[r2SCAN] Sc2Si3 [P-1]: E_form = -0.62 eV per atom
[r2SCAN] ZnHfN2 [Pna2_1]: E_form = -1.12 eV per atom
[r2SCAN] GdDy3Ni4 [Pm]: E_form = -0.40 eV per atom
[r²SCAN0] Ba11Sr4LaO16 [I4/mmm]: E_form = -2.79 eV per atom
[HSE06+D3] CdIn2GeSb4 [I-42m]: E_form = -0.02 eV per atom
[r2SCAN] Be31NiO32 [Fmm2]: E_form = -2.88 eV per atom
[B3LYP] Ba7NiW8O32 [P1]: E_form = -2.78 eV per atom
[r2SCAN] Mg8Pt4B [Fd-3m]: E_form = -0.70 eV per atom
[r2SCAN] YGaGe [P6_3/mmc]: E_form = -0.69 eV per atom
[HSE06] EuB2O4 [Pbcn]: E_form = -2.78 eV per atom
[r2SCAN] AgIrS2 [R-3m]: E_form = -0.40 eV per atom
[r2SCAN] Cu3BSe4 [I-42m]: E_form = -0.22 eV per atom
[r2SCAN] K3Cu2Br6 [I4/mmm]: E_form = -1.26 eV per atom
[r2SCAN] Pr3HoO6 [Ia-3]: E_form = -3.65 eV per atom
[r²SCAN+rVV10] Ba2CdSe3 [Pnma]: E_form = -1.87 eV per atom
[r2SCAN] Mo2AlGe3 [P1]: E_form = -0.19 eV per atom
[r2SCAN] Re3Ni [Pm-3m]: E_form = 0.01 eV per atom
[r2SCAN] Tb5Sb4Te [Immm]: E_form = -1.48 eV per atom
[r2SCAN] CeRuRh [Imma]: E_form = -0.51 eV per atom
[r2SCAN] Ca7Zr4NbO16 [Cm]: E_form = -3.34 eV per atom
[r²SCAN+U] Li16Mn7NbTe8O48 [P1]: E_form = -1.81 eV per atom
[r²SCAN+rVV10] Er2AsBr2 [P-3m1]: E_form = -1.95 eV per atom
[HSE06] Bi2O2(SO3) [P1]: E_form = -1.17 eV per atom
[r2SCAN] YNi4In6 [P-6m2]: E_form = -0.24 eV per atom
[r²SCAN+rVV10] In2Te2S [R3m]: E_form = -0.49 eV per atom
[r2SCAN] Sc8Ni8P8H [Pm], non-spin-polarized: E_form = -1.20 eV per atom
[HSE06] Zr7O11N2 [P1]: E_form = -3.23 eV per atom
[r2SCAN] Hf4VN4 [I4/m]: E_form = -1.62 eV per atom
[HSE06] La2Y3Ru2 [C2/c]: E_form = -0.37 eV per atom
[r2SCAN] NbSn [Cmcm]: E_form = 0.10 eV per atom
[r²SCANh] Be15SnSi16As32 [I-4]: E_form = -0.26 eV per atom
[r²SCAN+rVV10] NaSb [P2_1/c]: E_form = -0.44 eV per atom; vs experiment: formation enthalpy = -66.11 kJ/mol, or -0.3426 eV/atom (selected value of Hultgren et al.)